Computed values

Y3CoZn2 (space group P4/mmm, #123) (at 1 GPa) was studied in DFT (PBEsol), where its cell volume per atom equals 20.2 Å³/atom. Within SG4, Pb2Cd2S3Te (space group Amm2, #38) is found to have a cell volume per atom of 29.6 Å³/atom. Sr4Zr3O10 (space group I4/mmm, #139) (ε_[110] = +2%, uniaxial) was studied in rigid-ion Morse (force field), where its cell volume per atom equals 15.1 Å³/atom. Within r2SCAN meta-GGA, VPtAl (space group P6_3/mmc, #194) (moments aligned ferromagnetically) (remark: doubtful) is found to have a cell volume per atom of 14.9 Å³/atom. VIrCoGe (space group P4mm, #99) was studied in HSE06 hybrid DFT, where its cell volume per atom equals 13.0 Å³/atom. ZrV2C (space group Cmcm, #63) was studied in PET-OMat-S (machine-learned potential), where its cell volume per atom equals 12.9 Å³/atom. MoPt5Cu4 (space group P4/mmm, #123) was studied in EAM (force field), where its cell volume per atom equals 13.4 Å³/atom. Si5C2Sn3 (space group Cm) was studied in SevenNet-0 (machine-learned potential), where its cell volume per atom equals 20.2 Å³/atom. MgBeHg4S6 (space group Cm, #8) was studied in PET-MAD-S 1.6 (machine-learned potential), where its cell volume per atom equals 23.1 Å³/atom. Within MS-PBEl, HfZr2Cu (space group P4/mmm, #123) is found to have a cell volume per atom of 19.8 Å³/atom. Within DFT (PBEsol), MoIr3 (space group P63/mmc) (+3% uniaxial strain along [1-100]) is found to have a cell volume per atom of 14.5 Å³/atom. When unstrained MoIr3 (P63/mmc) is measured, the volume is 14.29 Å³/atom (diffraction). Na4CsH5 (space group R-3m, #166) was studied in DFT (PBEsol), where its cell volume per atom equals 16.5 Å³/atom. Ag2CuSiTe4 (space group I-42m) was studied in DFT (PBEsol), where its cell volume per atom equals 27.8 Å³/atom. C12H24N2Se2 (space group P-1, #2) was studied in r2SCAN+D3(BJ)-ATM+SOC, where its cell volume per atom equals 9.2 Å³/atom. Sr3SnF2 (space group Cmcm) (at 1 GPa) was studied in r2SCAN meta-GGA, where its cell volume per atom equals 27.0 Å³/atom. SnPtSSe3 (space group Cm, #8) was studied in DFT-LDA, where its cell volume per atom equals 21.7 Å³/atom.